With PBEsol, we obtain for rhombohedral Cd₂O₆PY in R3̄, no. 148 (remark: without LO-TO splitting) an ω_max(Γ) of 785 cm⁻¹. Calculations on Mg2CdZnTe4 in Amm2 with HLE16 yield a conduction-band effective mass of 0.22 m₀. Calculations on tetragonal Ni₂Si₂Sr in I4/mmm, no. 139 (-3.6% biaxial strain parallel to (001)) with MS0 yield a V/N of 16.2 Å³/atom. With PET-OMAD-S (machine-learned potential), we obtain for triclinic As₈GeMg₄Sn₃ in P1, no. 1 a lowest optical-branch frequency at the BZ center (negative for an imaginary mode) of 42.63 cm⁻¹. Calculations on BaCdGa in P63/mmc with HSE06 yield a V/N of 30.9 Å³/atom. Calculations on trigonal BaO₈PdV₂ in P3̄, no. 147 (+2% biaxial strain parallel to (112̄0)) with r²SCAN yield a V/N of 14.6 Å³/atom. Calculations on cubic RhTa₃ in Pm3̄n, no. 223 with LAK yield a V/N of 17.7 Å³/atom. Calculations on rhombohedral Cl₆InNa₂Sc in R3, no. 146 with PBEsol yield an elastic stiffness coefficient c13 of 15.49 GPa, an elastic stiffness coefficient c33 of 27.59 GPa, an elastic stiffness coefficient c44 of 8.72 GPa, a νH of 0.346, an aggregate compressional wave velocity VP of 3.362 km/s and an isotropic aggregate VS of 1.631 km/s. With PBEsol, we obtain for tetragonal Ge₂IrLaPd in I4̄m2, no. 119 a formation energy of -0.78 eV atom⁻¹. Calculations on TiGeO4 in Cmmm (-1.5% uniaxial strain along [001]) with BLYP yield an E_strained − E_unstrained of 2.829 meV per atom and a σ_uniaxial (tensile > 0) of -5.797 GPa. Calculations on trigonal I₆IrLiRb₂ in P3̄m1, no. 164 with vdW-DF2 yield a conduction-band effective mass of 0.76 m₀. Calculations on cubic Nb₃V in Fm3̄m, no. 225 (at the lattice parameters of TiNb₃) with PBEsol yield a density of states N(E) averaged over approximately EF ± 0.2 eV of 1.637 states/eV per atom, a ⟨vF⟩ of 4.325 10⁵ m/s, an isotropically averaged Drude plasma energy of 7.861 eV and an orientation-averaged ρλ product of 4.214 10⁻¹⁶ Ω m². Calculations on L12 Cu₃Pt with HSE12s yield a calculated bandgap of 0.00 eV. When Cu3Pt (Pm-3m) is measured, the band gap is 0 eV (ordered L1_2, metallic, no gap). With PET-OMAD-S (machine-learned potential), we obtain for TaAu5 in C2/m a Voigt–Reuss–Hill shear modulus of 38.34 GPa, a Young's modulus (Voigt–Reuss–Hill average) of 107.0 GPa, a νH of 0.395, an aggregate compressional wave velocity VP of 3.414 km/s, an isotropic aggregate VS of 1.423 km/s and a Debye temperature ΘD from the average sound velocity of 186.2 K. With HSE06, we obtain for cubic AlCo₄Nb in F4̄3m, no. 216 (uniaxial [001] strain of +1.5%) a V/N of 11.8 Å³/atom. With RPA@PBEsol, we obtain for cubic CoCuZnZr in F4̄3m, no. 216 (remark: doubtful: it includes the strain energy of another functional's geometry) a formation energy of -0.16 eV atom⁻¹. Calculations on FeB2 in Pnma (at 20 GPa) with PBEsol yield a V/N of 6.7 Å³/atom. Experimentally, FeB2 (P6/mmm) at ambient pressure has a volume of 8.12 Å³/atom (diffraction). Calculations on monoclinic CSi₇ in Cm, no. 8 with optB86b-vdW yield a density of states N(E) averaged over approximately EF ± 0.2 eV of 0.047 states/eV per atom. With evGW0@PBEsol, we obtain for tetragonal GaO₂Rb in I4̄2d, no. 122 a calculated smallest valence-to-conduction band gap at the same k-point of 5.514 eV. With M06, we obtain for hexagonal Mg₂O₃Zn in P6̄m2, no. 187 a calculated smallest valence-to-conduction band gap at the same k-point of 4.956 eV. With GFN1-xTB (tight binding), we obtain for rhombohedral CGe₃Si₃Sn in R3m, no. 160 a V/N of 20.8 Å³/atom. With LDA, we obtain for rhombohedral BrIPb in R3̄m, no. 166 (at a pressure of 1 GPa) a lowest optical-branch frequency at the BZ center (negative for an imaginary mode) of 23.02 cm⁻¹. With PBEsol, we obtain for CdAs2 in I4122 (-4.5% biaxial strain in the (110) plane) an E_strained − E_unstrained of 37.53 meV per atom and a direction-averaged in-plane stress σip (positive for tension) of -5.663 GPa. Calculations on Mg3Cu2Tl in P4/mmm with r²SCAN yield a density of states N(E) averaged over approximately EF ± 0.2 eV of 0.270 states/eV per atom. With rVV10, we obtain for Mo2Ni in I4/mcm a V/N of 14.5 Å³/atom. With PBEsol, we obtain for rhombohedral AsISn₂ in R3̄m, no. 166 (at the lattice parameters of Pb₂AsI) (remark: without LO-TO splitting) an ω_max(Γ) of 125 cm⁻¹. Calculations on monoclinic Al₂B₂GaN₅ in Cm, no. 8 (+3.6% [001]/[010] shear strain) with HSE06 yield a calculated smallest valence-to-conduction band gap at the same k-point of 4.309 eV, an E_strained − E_unstrained of 6.508 meV per atom and a stress in shear of 6.700 GPa. Calculations on La6BiS12 in R-3 with PBEsol yield a V/N of 26.6 Å³/atom. Calculations on MgZrIrTl in F-43m (on the lattice of MgZrIrAl) with HSE06 yield a calculated bandgap of 1.27 eV. Calculations on triclinic SSbSe₂Zn in P1̄, no. 2 with r²SCAN+D3(BJ) yield a D_calc of 5.167 g/cm3, an average nearest-neighbor distance ⟨dNN⟩ of 2.451 Å, an a-axis length of 6.448 Å, a b of 6.505 Å, a cell length c of 7.596 Å and a ⟨d⟩ from the Sb site to its 4 NNs of 2.522 Å. With PBEsol, we obtain for tetragonal GaPW₂ in P4mm, no. 99 a lowest optical-branch frequency at the BZ center (negative for an imaginary mode) of 134.2 cm⁻¹. With HSE06, we obtain for tetragonal AsPZr in P4/nmm, no. 129 (remark: doubtful: it includes the strain energy of another functional's geometry) a formation energy of -1.02 eV atom⁻¹.